MnCrP2 in P63/mmc, at the lattice parameters of MnWP2 | r2SCAN | calculated band-gap energy: 0.00 eV
Cr4FeAl2O in P-3m1 | PBEsol | ΔE_f: -0.23 eV atom⁻¹
chalcopyrite ZnSnP2 in I-42d, +1% biaxial strain in the (001) plane | HSE06 | cell parameter a: 5.722 angstrom | c-axis length: 11.23 angstrom | density: 4.444 g cm⁻³ | mean nearest-neighbour (NN) spacing: 2.436 angstrom | shortest Sn–neighbor distance in the first coordination shell: 2.518 angstrom | maximum first-shell Sn–neighbour separation r_max: 2.518 angstrom; vs measured: unstrained ZnSnP2 (chalcopyrite, I-42d): a = 5.65, c = 11.3 Å (298 K), density = 4.527 g/cm³ (X-ray)
Cs2SiCl5Br in I4mm | r2SCAN | bulk modulus K: 12 GPa
Ni2Se3 in R-3m, on the lattice of Pd2Se3 | PBEsol+DMFT | largest paramagnetic-state d-shell local moment at long times: 0.141 μ_B | largest instantaneous d-shell moment m_inst: 1.094 μ_B | ratio of the quasiparticle effective mass to the band mass: 1.308
NbPdSi in Pnma, (010) plane strained biaxially by +2.4% | r2SCAN | cell parameter a: 6.619 angstrom | unit cell dimension b: 3.641 angstrom | c-axis length: 7.631 angstrom | density: 8.213 g cm⁻³ | mean nearest-neighbour (NN) spacing: 2.519 angstrom | shortest Pd–neighbor distance in the first coordination shell: 2.427 angstrom; vs measured: NbPdSi (Pnma): a = 6.43, b = 3.767, c = 7.444 Å (Guinier powder X-ray diffraction, on the paper's own axes)
AgYTe2 in I-42d | PET-OMat-S (machine-learned potential) | bulk modulus K: 34 GPa
A15 V3Sn in Pm-3n, (111) plane strained biaxially by -1.5% | PBEsol | V/N: 14.6 Å3/atom; vs measured: unstrained V3Sn (Pm-3n): volume = 15.44 Å³/atom (diffraction)
Hf2ZrTi3Ge2Si in Amm2 | vdW-DF-cx | mean density of states in a window of roughly ±0.2 eV centred on E_F: 0.555 states/eV per atom
CdFe2O4 in Imma | MS1 | maximum site-projected spin moment: 3.999 μ_B
Ta2VO6 in P42/mnm, +3% biaxial strain in the (001) plane | PBEsol+DMFT (remark: not the ground state) | largest paramagnetic-state d-shell local moment at long times: 2.888 μ_B | largest instantaneous d-shell moment m_inst: 2.987 μ_B
NbMnCoPt in Pmmm | PBEsol+DMFT | largest paramagnetic-state d-shell local moment at long times: 1.722 μ_B | largest instantaneous d-shell moment m_inst: 2.536 μ_B | ratio of the quasiparticle effective mass to the band mass: 3.134